First-principles data

Within HLE17, CdZnSeTe (space group P4/nmm) is found to have a D(E) averaged from about 0.2 eV below to about 0.2 eV above EF of 0.247 states/eV per atom.

Within r²SCAN, InAlNSb (space group Pmc21) (remark: doubtful) is found to have a D(E) averaged from about 0.2 eV below to about 0.2 eV above EF of 0.369 states/eV per atom.

Within SevenNet-l3i5 (machine-learned potential), IrCo5Al6 (space group Cmmm) is found to have a bulk modulus B of 202 GPa.

AgAlS2 (space group P-4m2) was studied in PBEsol, where its total energy with respect to the I-42d-ordered phase equals 33.62 meV/atom.

Al5Ga3N6Sb2 (space group Cm) was studied in PET-OMAD-S (machine-learned potential), where its formation energy equals -0.46 eV per atom.

layered perovskite K2SrTa2O7 was studied in HSE06, where its calculated VBM–CBM gap equals 3.63 eV. In experiments on it, the band gap is 3.8 eV (powder, diffuse reflectance).

Cd2ZnGe2O7 (space group P-421m) was studied in r²SCAN, where its CBM effective mass equals 0.26 m0.

Within HISS, Ag8CuSn3 (space group P3m1) is found to have an average volume per atom of 19.7 A^3/atom.

In3Se4 (space group R-3m) was studied in LDA, where its D(E) averaged from about 0.2 eV below to about 0.2 eV above EF equals 0.164 states/eV per atom.

Rb2TiBr5 (space group P4/mmm) was studied in PBEsol, where its formation energy equals -1.64 eV per atom.

Ti2CrMo (space group P4/mmm) (on the lattice of V2CrMo) was studied in r2SCAN+rVV10, where its D(E) averaged from about 0.2 eV below to about 0.2 eV above EF equals 0.922 states/eV per atom, its mean Fermi velocity ⟨vF⟩ equals 4.277 10⁵ m/s, its spin polarization near the Fermi level equals -23.15 % and its highest spin magnetic moment among all atomic sites equals 2.205 Bohr magnetons.

MgScIr4 (space group F-43m) (+1% uniaxial strain along [111], other dimensions held) was studied in r2SCAN+SOC, where its D(E) averaged from about 0.2 eV below to about 0.2 eV above EF equals 0.882 states/eV per atom.

Within PBEsol, CaMnAsH (space group P4/nmm) (at 15 GPa) is found to have a ΔV/V0 of -14.64 %.

C7H3ClN2O2 (space group P-1) (uniaxial [010] strain of -0.8%) was studied in DD-RSH-CAM, where its calculated VBM–CBM gap equals 5.78 eV.

Ni5Au2Sb (space group I4/mmm) was studied in r²SCAN, where its elastic stiffness coefficient c33 equals 206.1 GPa, its elastic stiffness coefficient c44 equals 88.64 GPa, its Voigt-Reuss-Hill Poisson ratio ν_VRH equals 0.374, its longitudinal acoustic velocity (polycrystalline average) equals 4.468 km/s, its polycrystalline shear wave velocity equals 2.006 km/s and its Debye temperature derived from elastic moduli equals 284.6 K.

PdFe5B2 (space group Immm) was studied in HISS (remark: doubtful: it relaxed to a cell whose proportions differ from the given one's by over 8%), where its average volume per atom equals 11.8 A^3/atom.

Within LDA, Mg2ZnO3 (space group P21/m) (remark: doubtful: it includes the strain energy of another functional's geometry) is found to have a formation energy of -2.53 eV per atom.

Within PBEsol, Cs2KSbF6 (space group Fm-3m) is found to have a calculated VBM–CBM gap of 4.05 eV.

monostrontium ruthenate (SrRuO3) (space group Pnma) was studied in TM, where its D(E) averaged from about 0.4 eV below to about 0.4 eV above EF equals 0.860 states/eV per atom.

Within mBJ, ScAgCr2O8 (space group I-4m2) (at 8 GPa) is found to have a CBM effective mass of 1.77 m0.

Within GLLB-SC, silver tetracyanoborate (AgBC4N4) (space group P-43m) is found to have a calculated minimum vertical band gap of 7.604 eV.

Within N12, TlNbF8 (space group Amm2) is found to have a ⟨ε∞⟩ of 2.866 and a static refractive index n(0) averaged over directions of 1.693.

Within LDA, Sb2InSn (space group Cmmm) is found to have a D(E) averaged from about 0.4 eV below to about 0.4 eV above EF of 0.520 states/eV per atom.

Within SevenNet-l3i5 (machine-learned potential), Ta2MoO8 (space group Cmm2) ((100) plane strained biaxially by +0.8%) is found to have an average volume per atom of 14.4 A^3/atom.